Zn2SiO4 (space group I-42d) was studied in PET-MAD-S 1.6 (machine-learned potential), where its volume equals 11 Å³/atom. Measurements on Zn2SiO4 (R-3) find a volume of 12.52 Å³/atom (diffraction).

TiCu$_7$ (space group P-6m2) was studied in DFT (PBEsol), where its volume equals 12 Å³/atom.

Within hybrid DFT (HSE06), YIrIn (space group C2/m) is found to have a volume of 22 Å³/atom.

Within DFT (r2SCAN), La$_5$Ag$_4$Cd (space group P4/mmm) (biaxial ε$_∥$ = -1%, (001) plane) is found to have a volume of 28 Å³/atom.

Ag$_3$CuAl$_2$ (space group Amm2) was studied in SevenNet-l3i5 (machine-learned potential), where its volume equals 16 Å³/atom.

Within DFT (r2SCAN), Hf$_3$Mn$_2$Pd (space group P4/mmm) is found to have a volume of 16 Å³/atom.

Within DFT (PBEsol), In3GaAs2Sb2 (space group Pmm2) (+1% uniaxial strain along [010]) is found to have a volume of 30 Å³/atom.

Within DFT (r2SCAN), ordered Hf$_{0.5}$Ti$_{0.5}$Si$_2$ (space group F222) (biaxial ε$_∥$ = -1.2%, (001) plane) is found to have a volume of 15 Å³/atom.

Ti$_2$CrZn (space group P4/mmm) was studied in MACE-MPA-0 (machine-learned potential), where its volume equals 15 Å³/atom.

Within PET-OMat-S+D3(BJ) (machine-learned potential), ordered HgS$_{0.25}$Se$_{0.75}$ (space group Pmm2) is found to have a volume of 29 Å³/atom.

Within DFT (r2SCAN), RuAl$_3$ (space group P6$_3$/mmc) (biaxial ε$_∥$ = -1%, (11-20) plane) is found to have a volume of 15 Å³/atom.

Ca$_2$Cu$_2$ZnO$_2$S$_2$ (space group I4/mmm) was studied in hybrid DFT (HSE06), where its volume equals 15 Å³/atom.

Within PET-OMat-S (machine-learned potential), LaYAl$_2$O$_6$ (space group Imm2) (uniaxial strain ε = +0.8% along [100]) is found to have a volume of 11 Å³/atom.

Ca$_2$Au$_2$Cu$_3$ (space group C2/m) (uniaxial strain ε = +2.4% along [001]) was studied in DFT (PBEsol), where its volume equals 19 Å³/atom.

Within MACE-MPA-0 (machine-learned potential), Ti$_4$CoRh (space group P4/mmm) is found to have a volume of 15 Å³/atom.

NiAs-type ZrTe was studied in PET-OMat-S (machine-learned potential), where its volume equals 24 Å³/atom. Experimentally, it has a volume of 22.75 Å³/atom (diffraction).

Cd$_4$HgZnTe$_6$ (space group P3m1) was studied in Stillinger-Weber (force field), where its volume equals 33 Å³/atom.

Within hybrid DFT (HSE06), Hg$_3$Ga$_2$O$_6$ (space group R-3c) is found to have a volume of 19 Å³/atom.

Ag$_5$FBr$_4$ (space group I4/mmm) was studied in WC, where its volume equals 22 Å³/atom.

Mn$_{14}$CrCo (space group P4/mmm) (16 GPa) was studied in DFT (r2SCAN), where its volume equals 10 Å³/atom.

Within hybrid DFT (HSE06), ordered CsCd$_{0.5}$Zn$_{0.5}$F$_3$ (space group I4/mmm) is found to have a volume of 17 Å³/atom.

fluorite-type AmO$_2$ (biaxial ε$_∥$ = +2.25%, (001) plane) was studied in LDA+U, where its volume equals 13 Å³/atom. When unstrained AmO2 (Fm-3m) is measured, the volume is 12.95 Å³/atom (diffraction).

Within DFT (PBEsol), Co$_3$Si (space group Pm-3m) is found to have a volume of 10 Å³/atom.

Ba2Pt3AuSn4 (space group P-4m2) was studied in PET-OMat-S (machine-learned potential), where its volume equals 25 Å³/atom.

Within rVV10, NbWZr2S8 (space group P3m1) (at 1 GPa) is found to have a volume of 21 Å³/atom.

Within DFT (PBEsol), PbSiGe2 (space group Pmm2) (-0.75% biaxial strain in the (001) plane) is found to have a volume of 26 Å³/atom.

ErTiSi (space group P4/nmm) (biaxial ε$_∥$ = +1.6%, (110) plane) was studied in DFT (PBEsol), where its volume equals 20 Å³/atom.

In3Ga4Sb4As3 (space group R3m) was studied in DFT (PBEsol), where its volume equals 29 Å³/atom.

ordered SnAs$_{0.75}$P$_{0.25}$ (space group Pm-3m) was studied in DFT (PBEsol) (remark: doubtful), where its volume equals 23 Å³/atom.

Within rev-vdW-DF2, ordered Hf$_{0.5}$Zr$_{0.5}$SeTe (space group Cm) is found to have a volume of 27 Å³/atom.

Within PET-OMAD-S (machine-learned potential), Pd$_2$Al$_3$ (space group P6$_3$/mmc) is found to have a volume of 17 Å³/atom.

Co6HfZrTiSi6 (space group Fmm2) was studied in PET-OMat-S (machine-learned potential), where its volume equals 13 Å³/atom.